DFT results

willemite-II Si₃N₄ (space group I4̄3d, #220), under an applied pressure of 8 GPa by GFN1-xTB (tight binding) → atomic volume 10 A^3/atom; vs observed: Si3N4 (P63/m) at ambient pressure: volume 10.39 Å³/atom (150 K, diffraction)